DFT results

Al3PAsSb (space group P3m1) (+1% uniaxial strain along [11-20]) was studied in PET-OMAD-S+D3(BJ) (machine-learned potential), where its min. optical phonon freq. at Γ (imag. as negative) equals 49.49 cm^-1.

Within PBE, Li10Ca3Fe2 (space group P6_3/mmc) is found to have a maximum site-projected spin moment of 2.670 μ_B.

ZrTaN2 (space group P-6m2) was studied in r2SCAN (remark: doubtful: it includes the strain energy of another functional's geometry), where its heat of formation equals -1.40 eV atom⁻¹.

Ta5W5N12 (space group P321) was studied in MACE-MPA-0 (machine-learned potential), where its G_Hill equals 99.81 GPa, its VRH Young's modulus equals 264.6 GPa, its elastic tensor component C11 equals 400.1 GPa, its elastic tensor component C12 equals 200.8 GPa, its elastic tensor component C13 equals 180.0 GPa and its elastic tensor component C33 equals 359.1 GPa.

HfZrTiTe6 (space group R3) was studied in HSEsol, where its calculated bandgap equals 0.00 eV.

V2GeO4F2 (space group Pnma) (+1% biaxial strain parallel to (100)) was studied in r2SCAN, where its lattice parameter a equals 9.248 Å, its lattice constant b equals 8.952 Å, its lattice parameter c equals 4.973 Å, its density ρ equals 4.461 g cm⁻³, its mean nearest-neighbour distance equals 1.837 Å and its distance from vanadium to the closest atom in its first coordination shell equals 1.928 Å. Experiment gives V2GeO4F2 (Pnma) a = 9.336, b = 8.898, c = 4.912 Å (diffraction, on the paper's own axes).

Within SevenNet-l3i5 (machine-learned potential), rutile-type CoF2 is found to have a G_Hill of 25.61 GPa, a VRH Young's modulus of 70.41 GPa, a Hill-averaged Poisson ratio of 0.375, a polycrystalline longitudinal elastic wave velocity v_l of 5.381 km s⁻¹, a shear sound speed (polycrystalline) of 2.408 km s⁻¹ and a Debye temperature Θ_D from the average sound velocity of 351.8 K. Measurements on it find a shear modulus of 37.71 GPa (rutile, 298 K, Hill average from single-crystal elastic constants, ultrasonic pulse), a Poisson's ratio of 0.347 (rutile, 298 K, Hill average from single-crystal elastic constants, ultrasonic pulse), a longitudinal speed of sound of 5.438 km/s (rutile, 298 K, isotropic Hill average from single-crystal elastic constants, resonance), a transverse speed of sound of 2.922 km/s (rutile, 298 K, isotropic Hill average from single-crystal elastic constants, resonance) and a Debye temperature of 422.5 K (rutile, 298 K, from elastic constants, from Hill average sound velocities at room temperature, ultrasonic pulse).

Within PBE, HfSiO4 (space group C2/m) (remark: doubtful: it includes the strain energy of another functional's geometry) is found to have a heat of formation of -3.03 eV atom⁻¹. Experiment gives HfSiO4 (hafnon (zircon structure), I41/amd) a formation enthalpy of -2050.6 kJ/mol (298 K, drop solution calorimetry).